Computed values

Experimentally, SrRuO3 (Pnma) has a shear modulus of 60.1 GPa (sound velocities) and a Young's modulus of 161 GPa (sound velocities). With r2SCAN, we obtain for SrRuO3 [Cmcm] a shear modulus of 93 GPa and a Young's modulus (Y) of 235 GPa.
With r2SCAN, we obtain for ordered Cd$_{0.5}$Zn$_{0.5}$BeO$_{2}$ [Pc] a shear modulus of 72 GPa and a Young's modulus (Y) of 188 GPa.
With r2SCAN, we obtain for Cd2TiSn2O8 [C2/m] a shear modulus of 33 GPa and a Young's modulus (Y) of 90 GPa.
Calculations on Sc$_{12}$Hf$_{6}$Ti$_{6}$C$_{17}$ [P$\bar{3}$m1] with r2SCAN yield a shear modulus of 87 GPa and a Young's modulus (Y) of 211 GPa.
With r2SCAN+rVV10, we obtain for Pb$_{3}$Ir$_{2}$S$_{3}$ [R$\bar{3}$] a shear modulus of 56 GPa and a Young's modulus (Y) of 142 GPa.
With r2SCAN, we obtain for K2NaSbO4 [P2/c] a shear modulus of 34 GPa and a Young's modulus (Y) of 87 GPa.
With r2SCAN, we obtain for Fe$_{3}$Co$_{4}$Zn [I4$_{1}$/amd] a shear modulus of 108 GPa and a Young's modulus (Y) of 272 GPa.
With r2SCAN, we obtain for Ba$_{4}$CuNiTi$_{2}$O$_{12}$ [Cm] a shear modulus of 63 GPa and a Young's modulus (Y) of 159 GPa.
Calculations on SrLa$_{8}$Zr$_{7}$N$_{16}$ [P1] with r2SCAN yield a shear modulus of 107 GPa and a Young's modulus (Y) of 268 GPa.
With r2SCAN, we obtain for BaPd [P6$_{3}$/mmc] a shear modulus of 15 GPa and a Young's modulus (Y) of 39 GPa.
With r2SCAN, we obtain for NiHf$_{2}$S$_{4}$ [C2/m] a shear modulus of 46 GPa and a Young's modulus (Y) of 115 GPa.
Calculations on BaTa18Mo16As4 [P4/mmm] with r2SCAN+rVV10 yield a shear modulus of 68 GPa and a Young's modulus (Y) of 181 GPa.
Calculations on CsCuHfS3 [Cmcm] with r2SCAN yield a shear modulus of 30 GPa and a Young's modulus (Y) of 73 GPa.
Calculations on PtCuZn$_{2}$ [I4/mmm] with r2SCAN+rVV10 yield a shear modulus of 49 GPa and a Young's modulus (Y) of 135 GPa.
With r2SCAN, we obtain for Ti2RuBe [P4/mmm] a shear modulus of 103 GPa and a Young's modulus (Y) of 258 GPa.
With PBEsol, we obtain for NaSr$_{3}$O$_{3}$F [I$\bar{4}$3m] a shear modulus of 43 GPa and a Young's modulus (Y) of 107 GPa.